First-principles data

Ni2Ag2Zn (I4/mmm) by PET-OMat-S (machine-learned potential) → atomic volume 14.0 Å³/atom
YIn3Cu4O8 (R-3m) by PET-OMAD-S (machine-learned potential) → B0 128 GPa
Ti3Pt4 (I4/mmm), -0.8% uniaxial strain along [100] by BEEF-vdW → atomic volume 16.3 Å³/atom
Ti2CuNi3Al2 (P-4m2) by EAM (force field) (remark: without LO-TO splitting) → highest Γ-point phonon frequency 309 cm⁻¹
SrCa2SnO (P4/mmm) by MACE-MPA-0 (machine-learned potential) → atomic volume 24.5 Å³/atom
Ti2CuAs4 (P-4m2) by LDA (remark: doubtful: it includes the strain energy of another functional's geometry) → ΔHf -0.50 eV per atom
Pb2Si (P3m1) by PET-MAD-S 1.6 (machine-learned potential) → ΔHf 0.39 eV per atom
ZrTiSi (I4/mmm) by r2SCAN+SOC → atomic volume 17.6 Å³/atom
Y4AuZn2Al (R-3m) by HSE06 → DOS near EF (about ±0.2 eV) 0.470 states/eV per atom
Fr2CuAgTiS4 (C222), +1% [010] uniaxial strain by TPSS → calculated band-gap energy 1.62 eV
Mg2ZnO3 (Immm) by r2SCAN → maximum zone-centre vibrational frequency of the computational cell 567.4 cm⁻¹
Sb2AsS2 (C2/m), at a pressure of 1 GPa by LDA → DOS near EF (about ±0.2 eV) 0.037 states/eV per atom
ZrTiPtS6 (P3m1) by MGGAC → hole conductivity effective mass (directional harmonic mean) 1.181 m_e
Mg2SiO4 (Cmc21), at 10 GPa by PBE0 → calculated minimum direct energy gap 8.091 eV [measured: Mg2SiO4 (forsterite, Pnma) at ambient pressure: band gap 8.7 eV (300 K, normal-incidence specular reflectance)]
NaGeCl3 (R3c), +0.75% biaxial strain in the (0001) plane by PET-OMat-S (machine-learned potential) → atomic volume 32.0 Å³/atom
BaBeGeO4 (Cm) by HSE06 → density ρ 4.649 g/cm³, mean nearest-neighbour (NN) spacing 1.783 Å, lattice constant a 8.927 Å, unit-cell edge length b 5.388 Å, c lattice constant 5.094 Å, β angle of the conventional unit cell 124.4 deg
Ba2ZrTaO6 (Fm-3m), lattice fixed to that of Ba2TiTaO6 by rMS-RPBEl → DOS near EF (about ±0.2 eV) 0.182 states/eV per atom
ScPtCo2 (P4/mmm), at a pressure of 10 GPa by AM05 (remark: doubtful: the run may have ended in a false, metastable or unconverged electronic or spin state) → DOS near EF (about ±0.2 eV) 1.663 states/eV per atom, avg. Fermi velocity vF 2.215 10⁵ m/s, maximum local spin moment 0.000 μB
K2CdZrO4 (I-4) by PBEsol → atomic volume 18.6 Å³/atom
Be2TeSe (Cmmm) by PBEsol → B0 62 GPa
SeO2 (P42/mbc), -1% biaxial strain in the (001) plane by r2SCAN+D3(BJ) → atomic volume 14.4 Å³/atom [measured: unstrained SeO2 (P42/mbc): volume 14.65 Å³/atom (173 K, diffraction)]
CdMgSSe (Cm) by PET-OMat-S (machine-learned potential) → lowest q = 0 optical phonon frequency ν_opt (minus sign if imaginary) 38.50 cm⁻¹
Zr2TiVN4 (P3m1), on the lattice of Zr2TiNbN4 by r2SCAN → mean nearest-neighbour (NN) spacing 2.209 Å, average distance from the V site to its 6 nearest neighbors 2.166 Å
MnGa4 (Im-3m), +2% biaxial strain in the (001) plane by HISS → net spin moment 0.00 Bohr magnetons per atom
Au4Ag2ZnCd (I4/mmm), +1% uniaxial strain along [110] by r2SCAN → lattice constant a 4.210 Å, c lattice constant 15.64 Å, density ρ 14.16 g/cm³, mean nearest-neighbour (NN) spacing 2.852 Å, shortest Zn–neighbor distance in the first coordination shell 2.833 Å, distance from Zn to its farthest first-shell neighbor 2.999 Å
BaSiTe3 (P-1) by PBEsol → speed of sound (shear waves, polycrystal) 1.344 km s⁻¹, Debye temperature from elastic constants 136.4 K
Hf4IrAu (P4/mmm), ε = +3% along [001], all other strain components zero by r2SCAN → mean nearest-neighbour (NN) spacing 2.928 Å, shortest Au–neighbor distance in the first coordination shell 3.001 Å, distance from Au to its farthest first-shell neighbor 3.243 Å
Ta5Pt (Cmmm), lattice fixed to that of V5Pt by PBEsol → calculated band-gap energy 0.00 eV
ZnCdSn2P3As (P1), biaxially strained by +1% in the (001) plane by MACE-MPA-0 (machine-learned potential) → atomic volume 25.6 Å³/atom
Se2I (C2/m) by LDA → ΔHf -0.15 eV per atom
TiZr2S3Se3 (P3m1) by r2SCAN+D3(BJ) → lowest q = 0 optical phonon frequency ν_opt (minus sign if imaginary) 24.09 cm⁻¹
CaMgAu2In2 (P-3m1), on the lattice of SrMgAu2In2 by r2SCAN+SOC → DOS near EF (about ±0.2 eV) 0.355 states/eV per atom